formula; space group; case; functional; result; observed
tetragonal BSi2P; I-42d; -; PET-OMAD-S (machine-learned potential); "stiffness matrix element C44 102.8 GPa; Voigt-Reuss-Hill Poisson ratio ν_VRH 0.213; empirical-model Hv 12.68 GPa; polycrystalline longitudinal elastic wave velocity vl 9.228 km/s; shear sound speed (polycrystalline) 5.574 km/s; elastic-constant Debye temperature TD 743.2 K"; -
yavapaiite-type BaGeP2O8; C2/m; -; GGA-PBEsol; ΔEf -2.47 eV per atom; -
tetragonal Ba2CuAgN; P4/mmm; -; WC; calculated VBM–CBM gap 0.00 eV; -
tetragonal ErRh2PtB; P4/mmm; -; r²SCAN; magnetic moment 0.59 μ_B/atom; -
cubic AuIn2; Fm-3m; -1.6% uniaxial strain along [111]; HSE; volume 23.7 Å³ per atom; unstrained AuIn2 (Fm-3m): volume = 22.91 Å³/atom (diffraction)
tetragonal HfBi2; P4/nmm; -; HSE; density of electronic states g(E) within roughly 0.2 eV on either side of the Fermi level 0.327 states/eV per atom; -
orthorhombic Pd2B; Pnnm; -; HSE; volume 12.6 Å³ per atom; volume = 12.47 Å³/atom (diffraction)
In5Al; C2/m; -; GGA-PBEsol; "volumetric mass density 6.886 g cm⁻³; average nearest-neighbour interatomic distance 3.193 Å; a 5.530 Å; lattice parameter b 9.757 Å; lattice parameter c 5.648 Å; β angle of the conventional unit cell 108.0 deg"; -